Within HSE06, KTlNi2Cl6 (Fm-3m) is found to have a calculated band gap E_g of 3.17 eV.

Sc4Ni7Si6 (Im-3m) was studied in PBE, where its mean atomic volume equals 13.8 Å³/atom.

Within r2SCAN, RbMnPdF6 (I-4m2) is found to have a net spin moment of 0.00 μB per atom.

Within r²SCAN+rVV10, AgRhF6 (P4_2/mcm) is found to have a ρ_calc of 5.22 g/cm³, a cohesion energy of 3.35 eV per atom and an electronic density of states at the Fermi level N(E_F) of 0.442 per eV per atom.

NaCa2ZrF8 (P4/mmm) was studied in r2SCAN, where its max. atomic moment equals 0.49 μ_B, its μ_0M_s equals 0.00 T and its energy by which FM order is favored over the best competing order equals -2.4 meV per magnetic atom.

Within r2SCAN, Ti2WCrOs4 (I4/mmm) is found to have a mean atomic volume of 14.5 Å³/atom.

Nb(BO3)(TeO3) (P2_1) was studied in HSE06, where its mean atomic volume equals 15.1 Å³/atom.

IrSeI (F-43m) was studied in r²SCAN+D4, where its ρ_calc equals 8.21 g/cm³.

Within HSE06, KBaPdAs (Pnma) is found to have a calculated E_g^dir of 0.76 eV.

Within r2SCAN, TiMo2Al (P4_2/mmc) is found to have a mean atomic volume of 15.4 Å³/atom.

Gd2Cr2C3 (C2/m) (double counting: fixed, kelvin: 600) was studied in PBEsol+DMFT at 600 K with a fixed double counting, where its magnetic-ion PDOS normalized to the total DOS at the poorer DMFT gap edge (0 when the gap is absent or determined by a wide band) equals 0.0 %.

Sc3CNCl2 (P2/m) was studied in r²SCAN+rVV10, where its ρ_calc equals 3.46 g/cm³, its energy relative to competing phases equals 43 meV/atom and its cohesion energy equals 5.91 eV per atom.

Within r2SCAN, Ti2N (Pnma) is found to have a mean atomic volume of 12.3 Å³/atom. Experimentally, Ti2N (I41/amd) has a volume of 12.58 Å³/atom (diffraction).

Within r2SCAN, TiCoRhSn (F-43m) is found to have a max. atomic moment of 1.65 μ_B, a μ_0M_s of 0.39 T, an absolute value of the spin polarization at E_F of 100 % and an energy by which FM order is favored over the best competing order of 25 meV per magnetic atom.

Within r2SCAN, NaMnInS3 (Cmcm) is found to have a stabilization energy of the most stable spin configuration found, collinear or not, relative to the trial's own configuration of 0.0 meV per magnetic atom, a noncollinear stabilization energy with the crystal structure held fixed of 0.0 meV per magnetic atom, an energy gain of noncollinear order over the lowest collinear state of 0.0 meV per magnetic atom, a noncoplanar stabilization energy relative to the most stable coplanar or collinear spin configuration of 0.0 meV per magnetic atom, an E_FM − E_min (minimum over collinear and non-collinear orders) of 108 meV per magnetic atom and a magnetisation with non-collinear order allowed of 0.00 T.

BaGe7P12 (R-3) was studied in HSE06, where its calculated band gap E_g equals 1.65 eV. When BaGe7P12 (R-3) is measured, the band gap is 1.6 eV (powder, diffuse reflectance).